Calculated properties

Formula  Symmetry  System  Functional  Remark  Result  lab value
NbNi intermetallic  P4/mmm  -  PBEsol  -  formation energy per atom -0.2 eV/atom  NbNi (phase not stated): formation enthalpy -45.2 kJ/mol
barium hafnium sulfide (BaHfS3)  C2/m  -  r2SCAN  -  formation energy per atom -2.1 eV/atom  -
Zr2WTi3 intermetallic  R-3m  -  PET-OMat-S (machine-learned potential)  -  elastic tensor component C44 18.24 GPa; Voigt-Reuss-Hill Poisson ratio ν_VRH 0.397; longitudinal wave speed c_L in a polycrystal 4.401 km s⁻¹; polycrystalline transverse sound velocity 1.822 km s⁻¹; Debye temperature Θ_D from the average sound velocity 230.4 K  -
sodium yttrium tungsten oxide (NaYW2O8)  I-4  -  PET-OMAD-S (machine-learned potential)  -  mean atomic volume 13 A^3/atom  -
scandium indium aluminum nitride (Sc2InAl2N5)  C2/m  ε_biax = -1% in the (001) plane  PBEsol  -  mean atomic volume 10 A^3/atom  -
TlInS2-II  -  -  HSE06  -  calculated energy gap 1.1 eV  TlInS2 (C2/c): band gap 2.2 eV (indirect)
Ir4Bi4Se3S  R3  -  PET-MAD-S 1.6 (machine-learned potential)  -  bulk modulus 126 GPa  -
cesium iridium telluride (CsIrTe2)  P63/mmc  -  B3LYP  -  mean atomic volume 33 A^3/atom  -
sodium copper selenide (NaCuSe)  Cmcm  -  PET-MAD-S 1.6 (machine-learned potential)  -  mean atomic volume 22 A^3/atom  NaCuSe (P4/nmm): volume 19.11 Å³/atom (diffraction)
Pt2Au  I4/mmm  on the lattice of Pt2Pd  HSE06  -  electronic DOS in a window of about ±0.2 eV centered on the Fermi energy 0.829 states/eV per atom; mean magnitude of the group velocity on the Fermi surface 5.262 10⁵ m/s  -
ordered Mg0.5Zn0.5O  Pmn21  ε_biax = +0.8% in the (001) plane  PBEsol on HSE06 bands with spin–orbit coupling  -  electron mobility (directional average, 300 K) 241.3 cm² V⁻¹ s⁻¹; μ_n (∥ strain plane, avg., 300 K) 254.0 cm² V⁻¹ s⁻¹; electron mobility μ_e normal to the strain plane at 300 K 216.1 cm² V⁻¹ s⁻¹  -
barium zirconium oxide (BaZrO3)  R-3c  -  TM  -  calculated lowest direct bandgap 3.281 eV  BaZrO3 (cubic perovskite, Pm-3m): smallest direct gap 4.86 eV (UV-visible transmittance)
Ga3AlP2As2  Fmm2  +1.8% shear strain between [010] and [001]  r2SCAN  -  frequency of the lowest Γ-point optical mode (negative values denote imaginary frequencies) 98.70 cm⁻¹; average high-frequency dielectric constant 9.597; directionally averaged long-wavelength refractive index 3.098  -
HfSbBi  P4/nmm  -  PBEsol  -  electronic DOS in a window of about ±0.4 eV centered on the Fermi energy 0.347 states/eV per atom; Γ-point frequency of the computational cell's topmost phonon branch 172.1 cm⁻¹  -
zirconium molybdenum vanadium nitride (ZrMo4VN6)  R3  -  PBEsol  -  elastic tensor component C33 636.2 GPa; elastic tensor component C44 146.3 GPa; Voigt-Reuss-Hill Poisson ratio ν_VRH 0.286; longitudinal wave speed c_L in a polycrystal 8.210 km s⁻¹; polycrystalline transverse sound velocity 4.497 km s⁻¹; Debye temperature Θ_D from the average sound velocity 695.9 K  -
Ba2ScFeO6  Fm-3m  -  r2SCAN  not the ground state  maximum spin magnetic moment on a single atom 2.443 μ_B  -